DFT results

crystal; space group; case; method; result; measured
ReTi2Zr6; No. 148; (10-11) slab; r²SCAN; surface energy σ 1.63 J/m²; -
BiTa8Hf4Sb2As; No. 25; no spin; r²SCAN; formation enthalpy -0.30 eV/atom; -
BiSnTe4; P-3m1; -; r²SCAN; mean atomic volume 34.6 Å³/atom; -
Zn3Ag; No. 166; -; r2SCAN, from the Fermi surface; average plasma frequency 8.68 eV; -
CuInS2; Cmmm; -; r²SCAN; calculated band-gap energy 0.27 eV; CuInS2 (chalcopyrite, I-42d): band gap = 1.55 eV (single crystal, 4.2 K, photoluminescence)
Nb2Bi4SrO11Te; No. 26; -; r2SCAN with the gap of HSE06, with independent particles; "film extinction coefficient at 248 nm 1.71; index of refraction of the film at 248 nm 2.90"; -
Al2BaSi2; No. 62; -; r2SCAN+rVV10; "shear modulus 42 GPa; modulus of elasticity in tension 103 GPa"; -
RbB2AsO6; No. 148; -; HSE; "calculated Eg^dir 5.90 eV; calculated band gap with SOC 5.54 eV"; -